We ran DFT-r2SCAN on CoPtCu (#156) (lattice fixed to that of CoAgCu) and found that its density of states within about 0.4 eV of the Fermi level is 0.713 states/eV per atom and its largest spin moment on one atom is 2.121 μB.
We ran DFT (LDA) on CuMnSb (#119) and found that its density of states within about 0.4 eV of the Fermi level is 0.453 states/eV per atom and its largest spin moment on one atom is 3.697 μB. Measurements on CuMnSb (cubic half-Heusler, F-43m) find an ordered moment of 3.9 μB (for Mn).
We ran DFT-PBEsol on AgCu2Al (#156) (P = 5 GPa) and found that its density of states within about 0.4 eV of the Fermi level is 0.256 states/eV per atom.
We ran LAK on Sc2Ru2GeSi (#31) and found that its density of states within about 0.4 eV of the Fermi level is 0.645 states/eV per atom.
We ran DFT-PBEsol on Nb8CN7 (#12) and found that its density of states within about 0.4 eV of the Fermi level is 0.271 states/eV per atom.
When HfWO4 (#7) (+1% axial strain in the [001] direction) is calculated with PW91, the density of states within about 0.4 eV of the Fermi level is 0.345 states/eV per atom.
We ran SCAN on TaAsO (#14) and found that its density of states within about 0.4 eV of the Fermi level is 0.337 states/eV per atom.
We ran DFT-PBE on SiNbTa2O8 (#115) (remark: doubtful) and found that its density of states within about 0.4 eV of the Fermi level is 0.642 states/eV per atom.
We ran DFT (LDA) on HfW5CN5 (#156) and found that its density of states within about 0.4 eV of the Fermi level is 0.373 states/eV per atom.
When NbWS3Se (#12) (+1.5% isotropic strain within the (100) plane) is calculated with GFN1-xTB (tight binding) (remark: doubtful: the cells may differ in a second way, such as a distortion that only some of them made, so their differences needn't come from the stated change), the density of states within about 0.4 eV of the Fermi level is 0.578 states/eV per atom and the energy relative to the unstrained cell is 4.482 meV/atom.
We ran DFT-r2SCAN on HfTiNbN3 (#164) (-3% axial strain in the [0001] direction) and found that its density of states within about 0.4 eV of the Fermi level is 0.375 states/eV per atom, its energy relative to the unstrained cell is 9.268 meV/atom and its uniaxial stress, positive in tension is -10.06 GPa.
We ran DFT-r2SCAN on Ta5TiC6 (#12) (+1.5% isotropic strain within the (001) plane) and found that its density of states within about 0.4 eV of the Fermi level is 0.309 states/eV per atom, its energy relative to the unstrained cell is 9.656 meV/atom and its mean in-plane stress, positive in tension is 9.371 GPa.